| Crystal | Symmetry | System | Theory | Remark | Result | lab value |
|---|---|---|---|---|---|---|
| Pb2BiTaO6 | P4/mmm | at 9 GPa | DFT (PBE) | - | density of electronic states g(E) within roughly 0.2 eV on either side of the Fermi level 0.211 states/eV per atom | - |
| Cu3Co | Imm2 | - | DFT (PBEsol) | - | mass density 9.348 g/cm³; average nearest-neighbor distance ⟨dNN⟩ 2.434 Å; a-axis length 2.434 Å; cell length b 8.275 Å; lattice parameter c 4.403 Å; average nearest-neighbor distance at the 12-coordinate Cu site 2.504 Å | - |
| Mn4N | P-43m | - | DFT (PBEsol) | doubtful | ΔEf 0.12 eV per atom | Mn4N (ε, Pm-3m): formation enthalpy = -30 kcal/mol |
| BaSrZr2O6 | P4/mmm | - | r2SCAN meta-GGA | - | a-axis length 5.910 Å; lattice parameter c 4.177 Å; mass density 5.729 g/cm³; average nearest-neighbor distance ⟨dNN⟩ 2.261 Å; minimum first-shell distance around O 2.088 Å; longest center-to-vertex distance in the O coordination polyhedron 2.090 Å | - |
| Zn3Se2Te | Imm2 | - | DFT-LDA | - | ΔEf -0.58 eV per atom | - |
| GeBiSbTe4 | - | free-standing 2D crystal, isotropic in-plane strain of +2% | HSE06 hybrid DFT | doubtful | ionization potential 5.10 eV | - |
| NbAs2 | I4/mmm | - | vdW-DF-C09 | - | volume 16.9 Å^3/atom | NbAs2 (C2/m): volume = 18.01 Å³/atom (295 K, diffraction) |
| SiO2 | C2 | -0.75% biaxial strain parallel to (001) | BKS (force field) | - | volume 17.5 Å^3/atom | unstrained SiO2 (P3221): volume = 12.55 Å³/atom (diffraction) |
| GeSiC2 | P-6m2 | - | rev-vdW-DF2 | - | stiffness matrix element C13 3.31 GPa; stiffness matrix element C33 27.37 GPa; stiffness matrix element C44 7.44 GPa; Poisson's ratio from the Hill-averaged bulk and shear moduli 0.247 | - |
| hexagonal antiperovskite Ba3NaN | - | ε_biax = -3% in the (10-10) plane, all other strains zero | DFT (PBEsol) | - | average nearest-neighbor distance ⟨dNN⟩ 2.952 Å; minimum first-shell distance around Ba 2.671 Å; longest center-to-vertex distance in the Ba coordination polyhedron 2.681 Å | - |
| ordered WSe1.25Te0.75 | P3m1 | - | SevenNet-0+D3(BJ) (machine-learned potential) | without LO-TO splitting | highest phonon wavenumber at q = 0 (without LO–TO splitting) 297 cm^-1 | - |
| Cr2HF | P-4m2 | P = 6 GPa | DFT (PBE) | not the ground state | density of electronic states g(E) within roughly 0.2 eV on either side of the Fermi level 1.075 states/eV per atom; Fermi-surface average of vF 1.731 10⁵ m/s; spin polarization near EF 60.40 %; max. atomic spin moment ms 1.781 μ_B | - |
| TiO2 | P4_2/nmc | - | DFT (PBEsol) | - | computed E_gap 2.41 eV | TiO2 (anatase, I41/amd): band gap = 3.2 eV (bulk value) |
| ordered W0.5Mo0.5O3 | P4cc | uniaxial [001] strain of -1.5% | DFT (PBEsol) | - | E(ε) − E(0) 1.852 meV/atom; uniaxial stress (tension positive) -2.778 GPa | - |
| WCdMg2O6 | Imm2 | - | HSE06@PBE | - | computed E_gap 3.44 eV | - |
| AlGaIn2O6 | P-6m2 | - | HSEsol | - | computed E_gap 3.42 eV | - |
| CoNi3Sn4 | P2/m | - | DFT (PBEsol) | - | volume 16.7 Å^3/atom | - |
| tetragonal perovskite TiPbO3 | - | -0.8% biaxial strain parallel to (001) | DFT (PBEsol) | - | relative change in the (001) interplanar spacing 2.787 % | - |
| HfSSe | P3m1 | - | HSE06@PBE | - | computed minimum direct energy gap 2.531 eV | - |
| AlBN2 | Pmc2_1 | uniaxial [100] strain of +2% | GW (G₀W₀@PBE) | - | computed E_gap 5.75 eV | - |
| Ti2BiNaO6 | P4/mmm | - | DFT (PBE) | doubtful | harmonic mean of the directional hole effective masses 1.482 m_0 | - |
| WLi8O6 | R-3 | - | r2SCAN meta-GGA | doubtful: it includes the strain energy of another functional's geometry | ΔEf -2.01 eV per atom | - |
| ordered Sn0.5Ge0.5 | F-43m | - | r2SCAN meta-GGA | - | volume 28.8 Å^3/atom | - |
| SnSi2 | C2/m | uniaxial [001] strain of -1% | DFT (PBE) | - | volume 25.0 Å^3/atom | - |
| NbTaY2O8 | P2 | - | DFT (PBEsol) | - | volume 12.0 Å^3/atom | - |
| EuMnSe2 | Pnma | - | PBE+U | - | a-axis length 15.69 Å; cell length b 4.309 Å; lattice parameter c 6.913 Å | - |
| ordered Ta0.5Nb0.5Si | R-3m | - | DFT (PBE) | - | DOS at the Fermi level 0.619 states/eV per atom; Fermi-surface average of vF 5.464 10⁵ m/s | - |
| scheelite HfGeO4 | - | P = 10 GPa | r2SCAN meta-GGA | - | volume 9.9 Å^3/atom | HfGeO4 (I41/a) at ambient pressure: volume = 10.34 Å³/atom (diffraction) |
| Ba2BiSbO6 | Fm-3m | -1% uniaxial strain along [111] | SevenNet-0 (machine-learned potential) | - | volume 16.2 Å^3/atom | unstrained Ba2BiSbO6 (Fm-3m): volume = 15.79 Å³/atom (diffraction) |
| Cu2SeSO8 | Amm2 | - | PBEsol+U | - | magnetic moment 0.17 μ_B/atom | - |
| Sr2TiIrO6 | I4/m | - | PBE+U | doubtful: the average over energy may be far from the value at the Fermi level itself, and can even change the other way | density of electronic states g(E) within roughly 0.4 eV on either side of the Fermi level 0.358 states/eV per atom | - |
| ordered Hf0.5Ti0.5N | C2 | -2.4% biaxial strain parallel to (001) | DFT (PBEsol) | - | longest center-to-vertex distance in the Hf coordination polyhedron 2.206 Å; relative change in the (001) interplanar spacing 1.973 % | - |